Simulation summary

| crystal | space group | case | functional | remark | result | measured |
|---|---|---|---|---|---|---|
| RhMn3Se8 | P-3m1, #164 | - | r2SCAN+rVV10 | - | volumetric mass density 6.099 g/cm³; average nearest-neighbor distance 2.480 angstrom; a 7.174 angstrom; cell length c 5.495 angstrom; average distance between Mn and its 6 nearest neighbours 2.480 angstrom | - |
| NaO2Cl | C2/c, #15 | - | MACE-MPA-0 (machine-learned potential) | - | volume per atom 15.9 Å3/atom | - |
| LuPtSn | P31m, #157 | neutral Pt antisite on the Sn site, 27-atom simulation cell, with respect to the elemental phases | GGA-PBEsol | - | defect formation energy 0.31 eV | - |
| Zr5TaGe4 | P4/m, #83 | neutral Zr vacancy defect (4-fold site), 30-atom simulation cell, with respect to the elemental phases | GGA-PBEsol | - | defect formation energy 3.07 eV | - |
| SrAu3Si2 | C2/m, #12 | (100) surface plane, 21.9 Å thin film | HISS | - | calculated bandgap 0.00 eV | - |
| V2RhPt | Cmmm, #65 | neutral Pt antisite on the Rh site, 32-atom simulation cell, with respect to the elemental phases | HSE | doubtful: it includes the strain energy of another functional's geometry | defect formation energy -0.47 eV | - |
| TaSn3Te4S2Se2 | Pm, #6 | - | r2SCAN+rVV10 | - | volume per atom 28.6 Å3/atom | - |
| LiMgLa2Rh2Si4 | C222 | - | GGA-PBEsol | doubtful: it relaxed to a cell whose proportions differ from the given one's by over 8% | electronic density of states near the Fermi level (within about 0.4 eV) 0.613 states/eV per atom; isotropic shear modulus μ (Hill approximation) 53.18 GPa; Hill-averaged Young's modulus 137.2 GPa; highest Γ-point phonon frequency of the simulation cell 470.3 cm-1; formation energy referenced to the I-4m2 phases of MgLaRhSi2 and LiLaRhSi2 12.37 meV/atom; Poisson's ratio (Voigt–Reuss–Hill average) 0.290 | - |
| W2IrRh | I4/mmm, #139 | (100) surface plane, 5.8 Å thin film | GGA-PBEsol | - | electronic density of states near the Fermi level (within about 0.2 eV) 0.981 states/eV per atom | - |
| Ti3As | I-4, #82 | vanadium replacing Ti (next to 2 As and 10 Ti), substitution level 1/24 | HSE | - | electronic density of states near the Fermi level (within about 0.4 eV) 0.498 states/eV per atom | - |
| VFe4Al3 | P4/mmm, #123 | neutral vanadium vacancy defect, supercell size: 32 atoms | GGA-PBEsol | doubtful | cell spin magnetic moment 9.035 μ_B | - |
| MgZr2In | I4/mmm | (100) surface, 4.4 Å film | HSE | - | calculated bandgap 0.00 eV | - |
| Sc2ZrNi4Si4 | Immm, #71 | - | r²SCAN | - | a 3.824 angstrom; b 6.410 angstrom; cell length c 12.60 angstrom | - |
| chalcopyrite AgGaSe2 | I-42d | Te substituting for Se, 1 in 16 | DFT-LDA | - | calculated largest Eg near the Fermi energy 0.279 eV; calculated highest occupied to lowest unoccupied eigenvalue gap 0.279 eV | undoped AgGaSe2 (I-42d): band gap = 1.76 eV (single crystal, 295 K, optical absorption edge) |
| In2Ga3P4As | Cm, #8 | - | PET-OMat-S (machine-learned potential) | - | isotropic shear modulus μ (Hill approximation) 38.00 GPa; Hill-averaged Young's modulus 95.27 GPa; Poisson's ratio (Voigt–Reuss–Hill average) 0.254; empirical-model Hv 5.738 GPa; aggregate compressional wave velocity VP 5.057 km/s; shear sound speed (polycrystalline) 2.906 km/s | - |
| Ti5AlSb2 | I4/mcm, #140 | (101) surface plane, 9.2 Å thin film | HSE | - | electronic density of states near the Fermi level (within about 0.2 eV) 0.575 states/eV per atom | - |